Simulation summary

In experiments on TaB2 (P6/mmm), the shear modulus is 228 GPa (powder) and the Young's modulus is 550 GPa. PET-MAD-S 1.6 (machine-learned potential) predicts that AlB2-type tantalum diboride (No. 191) has an isotropic shear modulus μ (Hill approximation) of 200.2 GPa, a Young's modulus E in the Hill approximation of 474.2 GPa, a C11 of 501.6 GPa, a C12 of 106.1 GPa, a C13 of 158.8 GPa and a C33 of 405.2 GPa.
RPBE predicts that CsCl-type IrAl has a bulk modulus K of 227 GPa.
PW91 gives Zr4CN3 (No. 123) a V/N of 12 Å3/atom.
PET-MAD-S 1.6 (machine-learned potential) gives Tl3VSe4 (No. 217) a V/N of 30 Å3/atom.
In experiments on unstrained InP (F-43m), the electron mass is 0.077 m_e (at Γ). DFT (PBEsol) predicts that zinc-blende indium(III) phosphide (No. 216) (uniaxial strain ε = -2.4% along [110]) has an electron band mass of 0.05 mₑ.
DFT (r2SCAN) predicts that CrB-type niobium monoboride (No. 63) has a density of electronic states g(E) within roughly 0.2 eV on either side of the Fermi level of 0.226 states/eV per atom, an average Fermi velocity of 6.144 10⁵ m/s, a polarization-averaged intraband plasma energy of 4.891 eV and a mean ρ0 × λ over crystal directions of 14.26 10⁻¹⁶ Ω m².
As measured, LuBi2O4Cl (P4/mmm) has a = 3.823, c = 8.856 Å (diffraction). DFT (PBEsol) gives LuBi2O4Cl (No. 123) a cell length a of 3.821 Å, a c of 8.805 Å, a volumetric mass density of 8.943 g/cc and an average nearest-neighbor distance of 2.373 Å.
LAK predicts that zinc-blende gallium antimonide (No. 216) (uniaxial strain ε = -1% along [001]) has a V/N of 30 Å3/atom.
DFT (PBEsol) gives TiSiC2 (No. 156) (uniaxial strain ε = +2% along [0001]) a strain-induced change in total energy of 1.734 meV atom⁻¹ and a σ (uniaxial, tension positive) of 2.580 GPa.
As measured, unstrained ScAs (Fm-3m) has a volume of 20.39 Å³/atom (diffraction). DFT (r2SCAN) predicts that rock-salt ScAs (Fm-3m) (+1% biaxial strain in the (001) plane) has a V/N of 21 Å3/atom.
rev-vdW-DF2 gives zeta′-Au5Sn (uniaxial strain ε = +0.8% along [0001]) a density of electronic states g(E) within roughly 0.2 eV on either side of the Fermi level of 0.252 states/eV per atom.
AM05 gives K4HI3 (No. 221) an electron band mass of 0.63 mₑ.
DFT (PBEsol) gives YGaN2 (No. 156) ((11-20)-plane biaxial strain: -2.25%) a bulk modulus K of 137 GPa.
HSE06@PBE gives CaZn2P2 (No. 164) (at a pressure of 5 GPa) a calculated band gap of 1.5 eV.
As measured, unstrained Cu (Fm-3m) has a plasma energy of 8.4 eV (300 K, infrared Drude fit), a plasma energy of 9.04 eV (unscreened Drude value) and a plasma energy of 8.7 eV (Drude fit with constant interband permittivity). DFT (PBEsol) gives Cu (Fm-3m) (+0.75% biaxial strain in the (001) plane) a density of electronic states g(E) within roughly 0.2 eV on either side of the Fermi level of 0.299 states/eV per atom, an average Fermi velocity of 10.86 10⁵ m/s, a polarization-averaged intraband plasma energy of 9.075 eV, an in-plane Drude plasma frequency of 9.082 eV, an intraband plasma energy for polarisation parallel to the c axis of 9.060 eV and a mean ρ0 × λ over crystal directions of 6.537 10⁻¹⁶ Ω m².
DFT (PBEsol) predicts that TiMoC (No. 119) has a bulk modulus K of 212 GPa.
DFT (PBEsol) predicts that alpha-LiAlO2 (R-3m) (-3% uniaxial strain along [0001]) has a strain-induced change in total energy of 5.983 meV atom⁻¹ and a σ (uniaxial, tension positive) of -7.918 GPa.
In experiments on C (Fd-3m), the band gap is 5.6 eV (diamond, 0 K). DFT (PBE) predicts that cubic diamond (carbon) has a calculated band gap of 4.1 eV.
DFT (r2SCAN) gives ZrNbC (No. 160) a ρλ perpendicular to the c-axis of 12.59 10⁻¹⁶ Ω m² and a ρλ along the c-axis of 8.812 10⁻¹⁶ Ω m².
DFT (r2SCAN) predicts that HfMoN2 (No. 187) (remark: doubtful) has an electrical resistivity at 300 K of 131 μΩ-cm.
DFT (PBE) predicts that GaAlN2 (No. 166) has a V/N of 9 Å3/atom.
DFT (PBEsol) gives CsCaH3 (Pm-3m) a V/N of 19 Å3/atom.
Experiment gives ScAuSn (F-43m) a volume of 22.04 Å³/atom (diffraction). PET-MAD-S 1.6 (machine-learned potential) predicts that half-Heusler ScAuSn (No. 216) has a V/N of 22 Å3/atom.
PET-OMat-S (machine-learned potential) predicts that InGa2P2As (No. 156) (remark: without LO-TO splitting) has a top zone-centre optical mode of 346 1/cm.